Calculated properties

trigonal Mo$_{3}$MnAl$_{2}$C$_{2}$ (space group P3m1, no. 156), (11$\bar{2}$0)-oriented surface, slab thickness = 4.4 Å by HISS (remark: doubtful: it includes the strain energy of another functional's geometry) -> surface energy 2.39 J/m2
Fe2NiB2 (space group P4/mbm), Co substituting for Fe, 1 in 16 by PBEsol -> substitution energy 0.18 eV
monoclinic LaTaN$_{2}$O (space group P2$_{1}$/m, no. 11), germanium-for-nitrogen substitution (4-fold site), 1 of 12 replaced by HSE06 -> substitution energy 4.52 eV
D022 VAl$_{3}$ by PBEsol+DMFT -> largest lasting moment of a d shell in the paramagnet 0.169 μB, largest instantaneous moment of a d shell 1.847 μB
orthorhombic Li$_{2}$CdLa$_{3}$Pd$_{3}$ (space group Amm2, no. 38) by r2SCAN -> density of states within about 0.4 eV of the Fermi level 0.598 states/eV per atom
tetragonal CaAl$_{4}$ (space group I4/mmm, no. 139), (100)-oriented surface, slab thickness = 6.4 Å by HISS (remark: doubtful: it includes the strain energy of another functional's geometry) -> surface energy 0.93 J/m2
Ti4AlCN2 (space group P63/mmc), P substituting for N, 25% P by HSE06 -> density of states within about 0.4 eV of the Fermi level 0.313 states/eV per atom
GaTaO4 (space group C2/m) by GLLB-SC -> computed band gap 6.43 eV [measured: GaTaO4 (P2/c): band gap = 4.61 eV (powder, diffuse reflectance)]
cubic V$_{3}$Ru (space group Fm$\bar{3}$m, no. 225) by PBEsol -> formation energy -0.29 eV/atom
monoclinic ordered Sn$_{0.25}$Ge$_{0.75}$Te (space group Pm, no. 6), neutral tin-on-tellurium antisite defect (site 4 of 4), relative to the pure elements, supercell of 32 atoms by rSCAN (remark: doubtful: it includes the strain energy of another functional's geometry) -> formation energy 1.32 eV
Ru4IrNiAl4 (space group P4mm), (110) surface, 4.1 Å film by PBEsol -> work function 4.86 eV
Heusler YAu$_{2}$In, (110)-oriented surface, slab thickness = 4.9 Å by r2SCAN -> surface energy 0.97 J/m2